{"compound": "Ga4Al2SbPAs4", "space_group": "C2", "method": "r2SCAN", "remark": "doubtful: it includes the strain energy of another functional's geometry", "energy of formation [eV per atom]": -0.47}
{"compound": "InGaAsP", "space_group": "Pmc21", "method": "PBEsol+D3(BJ)", "remark": "doubtful: it includes the strain energy of another functional's geometry", "energy of formation [eV per atom]": -0.19}
{"compound": "(001)-oriented rutile germania surface", "system": "film thickness 7.2 Å", "method": "r2SCAN", "surface energy [J/m²]": 2.45}
{"compound": "hexagonal gallium phosphide", "system": "at a (0001) biaxial strain of -0.75%", "method": "PBEsol", "lattice constant a [Å]": 3.804, "lattice constant c [Å]": 6.337, "expt.": "GaP (P63mc): a = 3.839, c = 6.34 Å (nanostructure, powder X-ray diffraction)"}
{"compound": "ordered CsPbBr0.5Cl2.5", "space_group": "I4/mmm, no. 139", "method": "PBEsol", "energy of formation [eV per atom]": -1.52}
{"compound": "S3Sb2Y4", "space_group": "P-6m2, no. 187", "method": "HSEsol", "remark": "doubtful: the k-points may have missed a band edge, or a crossing of bands", "calculated widest gap near the Fermi level [eV]": 0.305, "calculated gap between filled and empty levels [eV]": 0.305}
{"compound": "GeSi3", "space_group": "P3m1", "system": "neutral Si vacancy (site 2 of 9), 48-atom cell, Si-rich", "method": "PBEsol", "remark": "doubtful", "defect formation energy [eV]": 2.39}
{"compound": "In3Al2AsSb4", "space_group": "R3m", "system": "(11-20) surface, 6.7 Å film", "method": "PBEsol", "electron affinity [eV]": 4.67}
{"compound": "Ag3In", "space_group": "C2/m", "system": "(100) surface, 15.1 Å film", "method": "PBE", "surface energy [J/m²]": 0.56}
{"compound": "(110)-oriented rock-salt zinc oxide surface", "system": "film thickness 6.1 Å", "method": "PBE+D3", "electron affinity [eV]": 5.23, "expt.": "ZnO (P63mc): electron affinity 4.2 eV"}
{"compound": "ordered In0.5Al0.5As0.5Sb0.5", "space_group": "R3m, no. 160", "system": "neutral antisite In on the As sublattice, calculated in a cell of 28 atoms", "method": "PBEsol", "density of states within about 0.4 eV of the Fermi level [states/eV per atom]": 0.428}
{"compound": "ordered MoTe1.75Se0.25", "system": "free-standing 2D crystal", "method": "r2SCAN", "remark": "doubtful", "ionization potential [eV]": 5.15}
{"compound": "InN3Sc2", "space_group": "P-3m1, no. 164", "system": "neutral vacancy on the Sc sublattice, calculated in a cell of 24 atoms", "method": "PBE", "remark": "doubtful: the moment doesn't fit the electron count, so bands are partly filled on this k-mesh", "calculated widest gap near the Fermi level [eV]": 1.203, "calculated gap between filled and empty levels [eV]": 0.000}
{"compound": "(001)-oriented iron(III) tantalate surface", "space_group": "P21/c, no. 14", "system": "film thickness 5.1 Å", "method": "PBEsol", "remark": "not the ground state", "net moment [μB per atom]": 0.83}
{"compound": "Ga3Al2AsSb4", "space_group": "Imm2", "system": "(100) surface, 4.3 Å film", "method": "SevenNet-0 (machine-learned potential)", "surface energy [J/m²]": 0.34}
{"compound": "KRb2Bi", "space_group": "F-43m", "method": "PBE", "shear modulus (Hill average) [GPa]": 5.24, "Young's modulus (Hill average) [GPa]": 13.48, "highest zone-centre vibration of the computed cell [cm⁻¹]": 92.39, "Poisson's ratio (Hill average)": 0.285}
{"compound": "(11-20)-oriented C4Cs4CuRh surface", "space_group": "P-3m1, no. 164", "system": "film thickness 11.2 Å", "method": "LDA", "ionization potential [eV]": 1.87}
{"compound": "(001)-oriented α-cristobalite-like carbon dioxide surface", "system": "film thickness 5.6 Å", "method": "HSE06", "electron affinity [eV]": 2.97}
{"compound": "ordered In0.75Ga0.25N", "space_group": "P3m1, no. 156", "method": "HSE06", "calculated widest gap near the Fermi level [eV]": 0.839, "calculated gap between filled and empty levels [eV]": 0.839}
{"compound": "cuprite (copper(I) oxide)", "system": "(111)-oriented surface, film thickness 7.3 Å", "method": "HSE06", "ionization potential [eV]": 5.73, "expt.": "ionisation energy 5.54 eV (cuprite, simple cubic, (111) face, 300 K, photoemission with 6 eV laser light)"}
{"compound": "BiSbSeTe2", "space_group": "P21/m", "system": "sheet, 1 layer", "method": "rev-vdW-DF2", "remark": "doubtful: it includes the strain energy of another functional's geometry", "energy of formation [eV per atom]": -0.17}
{"compound": "wurtzite-derived zinc silicon nitride", "method": "LDA", "volume [Å³ per atom]": 10.1}
{"compound": "NiAs-type manganese telluride", "method": "PBE", "remark": "not the ground state", "density of states within about 0.2 eV of the Fermi level [states/eV per atom]": 0.661, "mean Fermi velocity [10⁵ m/s]": 4.313, "spin polarisation near the Fermi level [%]": -6.55, "largest spin moment on one atom [μB]": 3.830, "expt.": "ordered moment 5 μB (NiAs type, for Mn)"}
{"compound": "CoNiAs2", "space_group": "P-3m1", "system": "(11-20) surface, 3.6 Å film", "method": "optB86b-vdW", "remark": "doubtful: it includes the strain energy of another functional's geometry", "surface energy [J/m²]": 0.87}